According to mTASK, rock-salt LaP in Fm-3m (on the r2SCAN+rVV10 structure) has a calculated direct gap Eg^dir of 0.92 eV.
At the CAM-B3LYP level, InSb2S4Cl in C2/m (based on the r²SCAN-rVV10 crystal structure) shows a calculated direct gap Eg^dir of 4.77 eV. In the lab, it shows a band gap of 1.8 eV (UV-vis diffuse reflectance).
According to evGW0, orthorhombic PbSrO3 (based on the r2SCAN crystal structure) has a calculated direct gap Eg^dir of 1.66 eV. When it is measured, the band gap is 1.76 eV (optical).
According to PBEsol-1/2, HgCl2 in Pnma (based on the r²SCAN-rVV10 crystal structure) has a calculated direct gap Eg^dir of 4.13 eV. Experimentally, it has a band gap of 4.4 eV.
At the DFT-HSE06 level, ZnSeO3 in Pbca shows a calculated direct gap Eg^dir of 5.76 eV.
At the DFT (LDA) level, 1T-VCl2 shows a calculated direct gap Eg^dir of 1.16 eV.
At the CAM-B3LYP level, hexagonal LaBr3 in P63/m (on the r2SCAN+rVV10 structure) shows a calculated direct gap Eg^dir of 7.60 eV. In experiments on LaBr3 (P63/m), the band gap is 5.3 eV.
According to B3LYP, K2ReH9 in P-62m has a calculated direct gap Eg^dir of 6.90 eV.
At the DFT-HSE06 level, Eu3In2P4 in Pnnm (on the r2SCAN+rVV10 structure) shows a calculated direct gap Eg^dir of 0.26 eV. In experiments on it, the band gap is 0.45 eV (orthorhombic, 298 K).
At the DFT-HSE06 level, CrP4 in C2/c shows a calculated direct gap Eg^dir of 1.23 eV.
According to vdW-DF-cx, α-SeO2 has a calculated direct gap Eg^dir of 3.67 eV.
At the DD-r2SCANH with spin-orbit coupling level, ThOSe in P4/nmm (based on the r2SCAN crystal structure) shows a calculated direct gap Eg^dir of 1.72 eV. In the lab, it shows a band gap of 1.65 eV (single crystal, single-crystal optical absorption).